Ni$_{3}$Sn$_{4}$ intermetallic in R-3m, (0001) surface plane, 8.7 Å film | LDA | computed energy gap: 0.00 eV; vs measured: bulk Ni3Sn4 (C2/m): band gap 0 eV (metallic, no gap)
MgCdS$_{2}$ (magnesium cadmium sulfide) in Cm | HSE06 | computed energy gap: 2.98 eV
Ga$_{5}$P$_{2}$AsSb$_{2}$ in Imm2, (010) surface plane, 8.1 Å film | r2SCAN | computed energy gap: 0.81 eV
MgPd$_{6}$Ag$_{5}$ intermetallic in Cmmm, (010) surface plane, 18.0 Å film | MS0 | computed energy gap: 0.00 eV
In$_{6}$AgZnAu$_{4}$Y$_{4}$Ca$_{2}$ in Imm2 | r2SCAN | computed energy gap: 0.00 eV
TiCoGa$_{2}$ intermetallic in Cmcm, (001) surface plane, 12.3 Å film | PBEsol | computed energy gap: 0.00 eV
GaSb (gallium antimonide) in R-3m, (0001) surface plane, 14.2 Å film | r2SCAN | computed energy gap: 0.00 eV; vs measured: bulk GaSb (F-43m): band gap 0.67 eV
In$_{5}$GaP$_{6}$ (indium gallium phosphide) in C2, (100) surface plane, 6.2 Å film | PBEsol | computed energy gap: 0.68 eV
Al$_{4}$AsSb$_{3}$ in P3m1, (11-20) surface plane, 10.6 Å film | HSE06 | computed energy gap: 1.67 eV
MgHfPt2Sb2 in I-42d | LAK (remark: doubtful: the gap is so narrow that the bands may be crossed or inverted) | computed energy gap: 0.12 eV
TaNbMoP3 in Cm, (010) surface, 4.9 Å film | AM05 | computed energy gap: 0.00 eV
SrTe$_{3}$ (strontium telluride) in P-42$_{1}$m, (100) surface plane, 11.6 Å film | HISS | computed energy gap: 1.60 eV